Computed values

When neutral O_i in sodium thorium fluoride (Na2ThF6) in #189 (27-atom supercell) is calculated with r2SCANh, the calculated widest gap near the Fermi level is 5.576 eV and the calculated gap between filled and empty levels is 5.576 eV.
When S_N (site 4 of 6) in scandium gallium aluminum nitride (Sc3Ga2AlN6) in #8 (1 of 18 replaced) is calculated with HSEsol (remark: doubtful: the moment doesn't fit the electron count, so bands are partly filled on this k-mesh), the calculated widest gap near the Fermi level is 2.431 eV, the calculated gap between filled and empty levels is 0.000 eV, the net spin moment of the cell is 0.750 μB and the largest spin moment on one atom is 0.084 μB.
When Ge3Si5 in #156 is calculated with DFT-HSE06, the calculated widest gap near the Fermi level is 0.907 eV and the calculated gap between filled and empty levels is 0.907 eV.
When Bi4S3Se3 in #6 is calculated with HSE06@PBE, the calculated widest gap near the Fermi level is 1.596 eV and the calculated gap between filled and empty levels is 1.596 eV.
When neutral V_Cl (5-fold site) in rubidium chromium chloride (Rb3Cr2Cl9) in #194 (28-atom supercell) is calculated with HSEsol, the calculated widest gap near the Fermi level is 2.299 eV, the calculated gap between filled and empty levels is 2.299 eV, the net spin moment of the cell is 13 μB and the largest spin moment on one atom is 3.296 μB.
We ran HSEsol on a sheet of HfSSe and found that its calculated widest gap near the Fermi level is 1.497 eV and its calculated gap between filled and empty levels is 1.497 eV.
When Te_I in CdHgBr2I2 in #115 (1 of 8 replaced) is calculated with HSE06@PBE (remark: doubtful), the calculated widest gap near the Fermi level is 1.085 eV.
When Cu substituting for Pb (site 3 of 3) in Pb6S5Se in P-3m1 (5.56% Cu) is calculated with DFT-PBE, the calculated widest gap near the Fermi level is 0.667 eV and the calculated gap between filled and empty levels is 0.000 eV.
We ran DFT-r2SCAN on AlInGaPSb2 in #4 and found that its calculated widest gap near the Fermi level is 0.562 eV and its calculated gap between filled and empty levels is 0.562 eV.
When MoTe2 (P63/mmc) is measured, the band gap is 0.83 eV (2H hexagonal). We ran HSE06@PBE on 2H-MoTe2 in P63/mmc and found that its calculated widest gap near the Fermi level is 1.096 eV and its calculated gap between filled and empty levels is 1.096 eV.
Experiment gives undoped Si3N4 (P31c) an optical gap of 5.6 eV (powder, diffuse reflectance edge). We ran HSEsol on neutral N_i in alpha-silicon nitride in #159 (28-atom supercell) and found that its calculated widest gap near the Fermi level is 2.322 eV, its calculated gap between filled and empty levels is 2.145 eV, its net spin moment of the cell is 1 μB and its largest spin moment on one atom is 0.383 μB.
As measured, Zn0.6Mg0.4O (alloy, wurtzite, P63mc) has an optical gap of 4.35 eV (film, 298 K, approximate, excitonic absorption edge, barrier layers, optical transmittance). We ran HSE06@PBE on Mg2Zn3O5 in Imm2 and found that its calculated widest gap near the Fermi level is 3.216 eV and its calculated gap between filled and empty levels is 3.216 eV.